Al3 N1 P1 Sb1 (P3m1, No. 156), -1.5% uniaxial strain along [11-20] / GGA-PBEsol / near-Fermi-level density of states (DOS, window half-width ≈ 0.2 eV): 0.282 states/eV per atom / E_strained − E_unstrained: 0.975 meV per atom / uniaxial stress (tension positive): -0.998 GPa
Ca2 N1 (R-3m, No. 166) / LDA / near-Fermi-level density of states (DOS, window half-width ≈ 0.2 eV): 0.301 states/eV per atom / Fermi-surface average of vF: 4.522 10⁵ m/s / directionally averaged bare plasma frequency: 2.748 eV / intraband plasma frequency ωp (E ∥ ab): 3.286 eV / intraband plasma frequency ωp (E ∥ c): 1.029 eV / (ρλ)_avg over directions: 31.02 10⁻¹⁶ Ω m²; vs measured: plasma energy 2.78 eV (Drude-Lorentz fit to reflectivity)
N2 Nb1 V1 (P3m1, No. 156), at 1.5 GPa / WC / near-Fermi-level density of states (DOS, window half-width ≈ 0.2 eV): 0.549 states/eV per atom / Fermi-surface average of vF: 2.660 10⁵ m/s
LiGa (Fd-3m) / GGA-PBEsol / near-Fermi-level density of states (DOS, window half-width ≈ 0.2 eV): 0.181 states/eV per atom / Fermi-surface average of vF: 5.035 10⁵ m/s